Calculated properties

r²SCAN-L run on rock-salt chromium nitride finished: Cr spin magnetic moment m_s = 2.23 Bohr magnetons [experiment: ordered moment 2.4 μB (for Cr, in the orthorhombic phase below the Néel point, by neutron diffraction)]
revPBE run on beta-gallium oxide [C2/m] finished: elastic stiffness coefficient c33 = 297 GPa, elastic stiffness coefficient c44 = 37.9 GPa, elastic stiffness coefficient c66 = 87.3 GPa
DFT (PBE) run on Cr3Si (trichromium silicide) [Pm-3n] finished: theoretical bandgap energy = 0.00 eV [experiment: band gap 0 eV (A15, metallic, no gap)]
vdW-DF3-opt2 run on alpha-manganese sulfate finished: unit-cell parameter a = 5.316 Å, cell length b = 8.033 Å, unit cell dimension c = 6.727 Å [experiment: a = 5.267, b = 8.046, c = 6.848 Å (diffraction, on the paper's own axes)]
r2SCAN meta-GGA run on D022 TaAl3 [I4/mmm] finished: cell volume per atom = 15.6 Å^3/atom [experiment: volume 15.75 Å³/atom (293 K, diffraction)]
vdW-DF2 run on K2CuNbS4 [Fddd] finished: enthalpy of formation = -1.24 eV/atom
SCAN run on AlTi4N3 [P63/mmc] finished: modulus of elasticity in shear (isotropic) = 164 GPa, orientation-averaged Young's modulus = 392 GPa, ν (polycrystalline) = 0.194, elastic stiffness coefficient c11 = 441 GPa, elastic stiffness coefficient c12 = 110 GPa, elastic stiffness coefficient c13 = 109 GPa [experiment: shear modulus 127 GPa (polycrystal, under 1 vol% TiN), Young's modulus 310 GPa (polycrystal, under 1 vol% TiN), Poisson's ratio 0.22 (polycrystal, 295 K, ultrasonic pulse-echo)]
RPBE run on LuNiC2 [Amm2] finished: v_L = 5.55 km/s, S-wave velocity V_S = 3.22 km/s, Debye temperature (Θ_D) = 460 K [experiment: LuNiC2 (monoclinic CDW superstructure, Cm): Debye temperature 500 K (single crystal, calorimetric, low temperature specific heat)]